First-principles data

Q: What does LDA give for Ag2Br6Sn (space group Fm-3m, cubic)?
A: The lowest optical phonon at the zone centre (negative if imaginary) is -110.1 cm⁻¹.

Q: What does PBEsol give for Hg3S2Te (space group P3m1)?
A: The lowest optical phonon at the zone centre (negative if imaginary) is 16.23 cm⁻¹.

Q: What does MACE-MPA-0 (machine-learned potential) give for Ga2GeO6Zn (space group I4/m, tetragonal)?
A: The lowest optical phonon at the zone centre (negative if imaginary) is -325.1 cm⁻¹.

Q: What does PBEsol give for Ga4AsSb3 (space group P-43m)?
A: The lowest optical phonon at the zone centre (negative if imaginary) is 54.56 cm⁻¹.

Q: What does PBE give for TlI-type TlCl (space group Cmcm)?
A: The lowest optical phonon at the zone centre (negative if imaginary) is 20.85 cm⁻¹, the mean electronic relative permittivity is 4.316 and the long-wavelength refractive index (mean over directions) is 2.077.
Experiment gives TlCl (Pm-3m) an electronic permittivity of 5 (square of refractive index, labelled sodium D line) and a refractive index of 2.247 (at 589 nm).

Q: What does PBEsol give for Cd3Se2Te (space group I4/mmm, tetragonal)?
A: The lowest optical phonon at the zone centre (negative if imaginary) is 31.52 cm⁻¹.

Task: estimate the PBE result for Cd2LiRu (space group Fm-3m, cubic).
Answer: lowest optical phonon at the zone centre (negative if imaginary) 129.3 cm⁻¹

Q: What does PBE+D3(BJ) give for HfTe2 (hafnium ditelluride) (space group P-3m1, trigonal) (uniaxially strained by -4.5% along [1-100], zero transverse strain)?
A: The lowest optical phonon at the zone centre (negative if imaginary) is 104.7 cm⁻¹.

Q: What does PBE give for rutile stannic oxide (4.5 GPa) (remark: doubtful)?
A: The lowest optical phonon at the zone centre (negative if imaginary) is 93.92 cm⁻¹.

Task: estimate the PBEsol result for a sheet of HfNI (hafnium nitride iodide) (biaxial in-plane strain ε = -2%).
Answer: lowest optical phonon at the zone centre (negative if imaginary) 61.87 cm⁻¹

Q: What does PET-OMat-S (machine-learned potential) give for Hg3S2Se (space group P3m1, trigonal)?
A: The lowest optical phonon at the zone centre (negative if imaginary) is 22.52 cm⁻¹.

Q: What does r2SCAN give for ordered Ge0.5Si2.5N4 (space group I-4, tetragonal) (+3% biaxial strain parallel to (100))?
A: The lowest optical phonon at the zone centre (negative if imaginary) is 229.6 cm⁻¹, the mean electronic relative permittivity is 4.618 and the long-wavelength refractive index (mean over directions) is 2.149.

Q: What does MS2 give for a sheet of InBiPBr?
A: The lowest optical phonon at the zone centre (negative if imaginary) is 59.80 cm⁻¹.

Task: estimate the r2SCAN result for BiNa6Sb (space group P-6m2, hexagonal).
Answer: lowest optical phonon at the zone centre (negative if imaginary) 43.26 cm⁻¹

Q: What does r2SCAN give for BaGa5 (space group P6/mmm)?
A: The lowest optical phonon at the zone centre (negative if imaginary) is 60.30 cm⁻¹.

Q: What does PBEsol give for AuCsTe (space group Pmma, orthorhombic) (-3.6% biaxial strain parallel to (001))?
A: The lowest optical phonon at the zone centre (negative if imaginary) is 36.78 cm⁻¹.